First-principles data

formula  system  theory  computed electronic band gap [eV]  lab value
rocksalt ScN  (001) surface, 18.1 Å thick  optB88-vdW  0.00  bulk ScN (rock salt, Fm-3m): band gap 1.2 eV (ARPES)